DFT results

trilithium tantalate (Li3TaO4) (#31), at p = 5 GPa by DD-r2SCANH => theoretical min. direct gap 7.054 eV [experiment: Li3TaO4 (alloy, Fm-3m) at ambient pressure: smallest direct gap = 4.95 eV (diffuse reflectance)]
C26H10N4 (P-1), at 6 GPa by r2SCAN50 (remark: doubtful: the k-mesh, or the interpolation on it, may be too coarse) => theoretical min. direct gap 2.332 eV